First-principles data

| Formula | Symmetry | System | Theory | Result | expt. |
|---|---|---|---|---|---|
| ordered HfS0.5Se1.5 | P3m1 | - | PBE+D3(BJ) | computed band gap 0.29 eV | HfS0.5Se1.5 (alloy, P-3m1): band gap = 1.35 eV (300 K, optical absorption edge) |
| ordered In0.2Al0.8As0.6Sb0.4 | R3m | - | PBEsol | volume 26.5 Å³ per atom | - |
| TlCr2 | I4/mmm | uniaxially strained by +1% along [001] | LDA | density of states within about 0.2 eV of the Fermi level 0.916 states/eV per atom; mean Fermi velocity 3.077 10⁵ m/s | - |
| Ge2SbPO | Cm | -1.5% biaxial strain parallel to (100) | PBEsol | lattice constant a 6.361 Å; lattice constant b 10.92 Å; lattice constant c 12.27 Å; density 4.897 g/cm³; mean distance to the nearest neighbour 2.092 Å; shortest distance from P to its first shell of neighbours 2.351 Å | - |
| SnSbCl | P3m1 | - | PBEsol | formation energy -0.18 eV per atom | - |
| 1T-TaSe2 | - | -2.25% biaxial strain parallel to (0001) | PBE+D3(BJ) | density of states within about 0.2 eV of the Fermi level 0.448 states/eV per atom; mean Fermi velocity 6.390 10⁵ m/s; energy relative to the unstrained cell 12.03 meV/atom; mean in-plane stress, positive in tension -4.051 GPa | - |
| FePt3 | Cmmm | +4.5% biaxial strain parallel to (001) | PBEsol | volume 15.2 Å³ per atom | unstrained FePt3 (Pm-3m): volume = 14.42 Å³/atom (diffraction) |
| TaZrBa2O6 | P4/mmm | uniaxially strained by +1% along [100] | PBEsol | density of states within about 0.2 eV of the Fermi level 0.184 states/eV per atom; energy relative to the unstrained cell 1.421 meV/atom; uniaxial stress, positive in tension 3.010 GPa | - |